First-principles data

formula	space group	system	functional	remark	result
Nb2Ta3Sb4	Cm, No. 8	pH: 0	a Pourbaix diagram (PBE, with tabulated energies of ions and oxides)	-	thermodynamic driving force for aqueous decomposition at pH 0 and a potential of 0 V 1.69 eV atom⁻¹; proportion of atoms other than O and H forming aqueous or gaseous species at 0 V and pH 0 0.0 %; V(O-containing solid products)/V(parent) at pH 0, E = 0 V 1.3
InPd2Ba2 (100) surface	C2/c, No. 15	-	RPBE	-	ΔE_H (RPBE) -0.49 eV; ΔE_N (RPBE) 0.48 eV; hydrogen adsorption energy minus nitrogen adsorption energy calculated with the RPBE functional -0.96 eV
Ni26Co5Si12	P321, No. 150	-	r2SCAN	-	E_f -0.42 eV atom⁻¹
Th3AcN5	P3m1, No. 156	-	HSE06	-	calculated smallest direct gap 2.04 eV
PrMg2	Fd-3m	interstitial H	r2SCAN	4f moments left out	E_bind (single H interstitial) 0.48 eV; partial atomic volume of a single added H atom 3.4 Å³; change in total magnetic moment of the cell on adding one H atom 0.00 Bohr magnetons
ZrIn2I6	P21/c, No. 14	-	HSE06	-	calculated bandgap energy 1.86 eV
Si: silicon with 1 B and 1 Sb added, and 4 Si removed, structure f8bdc8	-	-	our DFT code (PBEsol)	-	E_rel (start = 0) -1.36 eV
SrTiF6 (strontium hexafluorotitanate)	R-3, No. 148	-	r2SCAN	-	calculated bandgap energy 5.09 eV
PaAgTe3	Cm, No. 8	-	r2SCAN+rVV10	-	atomic volume 30.8 Å³/atom
LiRbO	Pnma, No. 62	-	DD-r2SCANH with spin-orbit coupling	-	calculated bandgap energy 5.58 eV
+0%-strained GaN heterostructure with four AlN and then two GaN monolayers, a top layer of TiN and indium in plane 2 of the channel	-	-	our DFT code (PBE)	planes in order from the GaN	2DEG sheet density 1.48 10¹²/cm²; barrier height (mean) 1.65 eV; buckling height of the least buckled nitride plane 0.58 Å; 2DEG depth 3.98 Å; sub-band splitting 0.765 eV
GaP, doped with 10^18.95 cm⁻³ Be, grown at 1000 °C with anion share 0.55	-	-	our DFT code (r2SCAN)	in holes, at the solubility limit	log10 of the maximum achievable doping in cm⁻³ 20.19
Ru2Ac	P63/mmc, No. 194	-	PBE	-	total magnetic moment per atom 0.00 μB per atom
1000 °C-grown Si with 10^19.4/cm³ Ga doping and 10^19/cm³ C co-doping	-	-	VASP (PBEsol)	-	common logarithm of the number of holes per cubic centimeter 19.40
LiScO2	I41/amd	-	r2SCAN	-	E_f -3.25 eV atom⁻¹
20-micron zincblende AlGa3N4 film with a doping level of 2 x 10^15 cm^-3	-	-	PBE bands corrected to HSE06 with PBE electron-phonon scattering, in an energy-diffusion equation	-	electric field at α_n = 10⁴ cm⁻¹ 3.56 MV/cm
PdCaH	Cmcm, No. 63	-	r2SCAN	-	theoretical density 5.14 g/cm³; energy above the convex hull of competing phases 108 meV per atom; E_coh per atom 3.43 eV atom⁻¹; N(E_F) 0.30 per eV per atom
Al2O3: α-Al2O3 with 1 N added and 3 O removed, in charge state +1, structure 61c7df	-	-	r2SCAN	-	E_rel (start = 0) -0.18 eV
NbPbS2	P-3m1, No. 164	-	r2SCAN	-	E_f -0.96 eV atom⁻¹
Al2BAs3O12	C2, No. 5	neutral O vacancy (V_O), O-rich limit	r2SCAN	-	defect formation energy 2.69 eV
MgBi2GeO6	R3, No. 146	-	r2SCAN	-	theoretical density 8.40 g/cm³; energy above the convex hull of competing phases 49 meV per atom; E_coh per atom 4.51 eV atom⁻¹
CsIr2As2	I4/mmm	-	r2SCAN+rVV10	-	theoretical density 9.41 g/cm³; E_coh per atom 4.97 eV atom⁻¹; N(E_F) 0.25 per eV per atom
GaCsH2	Pnma, No. 62	-	HSE06	-	calculated bandgap energy 1.94 eV
CuBa2O2I	Pmmn, No. 59	gap: HSE06, wavelength: 589, thickness: 500	r2SCAN+rVV10 with independent particles and HSE06's gap, at long wavelengths	-	zero-frequency IPA refractive index n(0) 1.88; Δn(ω→0) in the IPA 0.057
HfSeS	P2/m	-	HSE06	-	calculated smallest direct gap 1.48 eV
HfO2: monoclinic HfO2 with 2 N and 1 Si added, and 1 Hf and 1 O removed, structure 1bfe57	-	-	our DFT code (PBEsol)	-	E_rel (start = 0) -0.65 eV
PtNiGe (110) surface	P4/nmm, No. 129	without spin polarization	r2SCAN	-	γ_surf 1.42 J m-2
GaN (2H polytype, 16 µm layer, dopant conc. 4E+15 cm⁻³)	-	-	VASP (PBE)	-	breakdown voltage (BV) 1890 V; tunneling current density at breakdown (log10) -2.71 A/cm²; E_th,h 3.05 eV
HfSiSe (hafnium silicon selenide)	P4/nmm, No. 129	(001) surface	PBE	-	γ_surf 0.06 J m-2
ullmannite nickel antimony sulfide (100) surface	-	without spin polarization	r2SCAN+rVV10	-	γ_surf 0.73 J m-2
Ti2TaNb	Immm	-	r2SCAN+rVV10	-	E_f 0.07 eV atom⁻¹
CuYCaCl6	P312, No. 149	-	r2SCAN+rVV10	-	theoretical density 2.97 g/cm³; E_coh per atom 4.26 eV atom⁻¹